Calculations on TaWS₃Se (Cm, no. 8) with HSE06+D3(BJ) yield a calculated band gap E_g of 0.00 eV. Calculations on the (100) surface of YHfSb (P4/nmm) (8.5 Å film) with LDA (VWN) yield a calculated band gap E_g of 0.00 eV. Calculations on the (112̄0) surface of lanthanum zinc chromium oxide La₂ZnCrO₆ (R3̄, no. 148) (film thickness 8.3 Å) with DFT-r2SCAN yield a calculated band gap E_g of 0.26 eV. Calculations on intermetallic Ba₂Sr₂Zn(1 0 1) (I4/mmm, no. 139) (film thickness 12.1 Å) with DFT-PBEsol yield a calculated band gap E_g of 0.00 eV. Calculations on K₂MgZrSe₂S₂ (P2/m, no. 10) with PBEsol0 yield a calculated band gap E_g of 2.47 eV. With SG4, we obtain for intermetallic TiCu₂Al₄(112̄0) (R3m, no. 160) (film thickness 7.0 Å) a calculated band gap E_g of 0.00 eV. With DFT-r2SCAN, we obtain for the (100) surface of PbSnO3 (C2/m) (6.3 Å film) a calculated band gap E_g of 3.12 eV. In experiments on bulk PbSnO3 (Fd-3m), the band gap is 2.8 eV (powder, UV-vis diffuse reflectance). With DFT-HSE06, we obtain for intermetallic Y₄Cu₃Zn (P4/mmm, no. 123) a calculated band gap E_g of 0.00 eV. Calculations on intermetallic Pt₂Cu(0 0 1) (Pnma, no. 62) (film thickness 8.1 Å) with HISS+SOC yield a calculated band gap E_g of 0.00 eV. With DFT-HSE06, we obtain for a slab model of the (110) surface of intermetallic YPdNiIn (thickness ≈ 9 Å, Pb substituted for the outermost In) a calculated band gap E_g of 0.00 eV. Calculations on intermetallic HfPd₄Zn₅ (P4/mmm, no. 123) with HSE12 yield a calculated band gap E_g of 0.00 eV. Calculations on a slab model of the (001) surface of lead chloride PbCl₂ (thickness ≈ 9 Å, F substituted for the outermost Cl) with HSE06@PBE yield a calculated band gap E_g of 4.85 eV.